When the (0 0 1) TaPt8 surface (I4/mmm, no. 139) (film 5.9 angstroms in thickness) is calculated with PET-OMat-S (machine-learned potential), the E_surf is 2.2 J/m^2.

We ran DFT (r2SCAN) on a P atom occupying an O lattice site (P_O) (3-fold site) in YSeO3F (P21/c, no. 14) (1/12 substitution) and found that its total spin moment ms of the cell is 1 Bohr magnetons.

We ran HSE06+D3(BJ) on a nanosheet of TiTe2 (P63mc, no. 186) (2 layers thick) and found that its computed band gap Eg is 0.0 eV. In the lab, bulk TiTe2 (P-3m1) shows a band gap of 0 eV (metallic, no gap).

When Ga5P3Sb2 (Imm2) is calculated with DFT (PBEsol), the E_f is -0.2 eV/atom.